La4Te3 [C2/m]
functional: HSE06 hybrid DFT
calculated E_gap: 0.00 eV

Ca2Cu3In5 [Cmc2_1]
functional: r2SCAN meta-GGA
calculated E_gap: 0.00 eV

KMnScS3 [Cmcm]
functional: HSE06 hybrid DFT
calculated E_gap: 2.79 eV

Sr3MgNb2O9 [P-3m1]
functional: HSE06 hybrid DFT
calculated E_gap: 4.26 eV

RbLiZnPo2 [I-4m2]
functional: HSE06 hybrid DFT
calculated E_gap: 1.42 eV

Na10CaSi12 [I-43m]
functional: HSE06 hybrid DFT
calculated E_gap: 1.37 eV

Sr4Ag [I4/m]
functional: r2SCAN meta-GGA
calculated E_gap: 0.00 eV

Fr2PtCl6 [Fm-3m]
functional: HSE06 hybrid DFT
calculated E_gap: 3.38 eV

TlRhNpSe3 [Cmcm]
functional: HSE06 hybrid DFT
calculated E_gap: 0.00 eV

NaFeCl4 [P212121]
functional: HSE06 hybrid DFT
calculated E_gap: 3.62 eV

AgV2Te4 [I4_1/amd]
functional: r²SCAN+rVV10
calculated E_gap: 0.00 eV

cubic antiperovskite Ca3GeO
functional: HSE06 hybrid DFT
calculated E_gap: 0.48 eV
lab value: Ca3GeO (Imma): optical gap = 0.8 eV (from a Tauc plot for a direct gap, at room temperature, by diffuse reflectance, on a pressed powder)

CsPuBr2Cl6 [P-1]
functional: HSE06 hybrid DFT
calculated E_gap: 1.56 eV

ScAg2Al [P6_3/mmc]
functional: r2SCAN meta-GGA
calculated E_gap: 0.00 eV

La2MgCu3Zn4 [P-4m2]
functional: r2SCAN meta-GGA
calculated E_gap: 0.00 eV

Na4Ce3NdS8 [R-3m]
functional: HSE06 hybrid DFT
remark: 4f levels left out
calculated E_gap: 2.89 eV

BaPt2Se3 [P4_12_12]
functional: HSE06 hybrid DFT
calculated E_gap: 1.85 eV

Sr2Cu4AuSb3 [P-4m2]
functional: HSE06 hybrid DFT
calculated E_gap: 0.00 eV

Ra4NpN5 [I4]
functional: HSE06 hybrid DFT
calculated E_gap: 1.52 eV

C20H22N2NiO10S2 [P-1]
functional: r²SCAN+rVV10
calculated E_gap: 2.23 eV

LiCa2CoH6 [Fm-3m]
functional: HSE06 hybrid DFT
calculated E_gap: 2.07 eV

CsHgF4 [C2/c]
functional: HSE06 hybrid DFT
calculated E_gap: 2.14 eV

Y2ScInC [P4/mmm]
functional: r2SCAN meta-GGA
calculated E_gap: 0.00 eV

C16H30NiO6 [P-1]
functional: r²SCAN+rVV10
calculated E_gap: 2.62 eV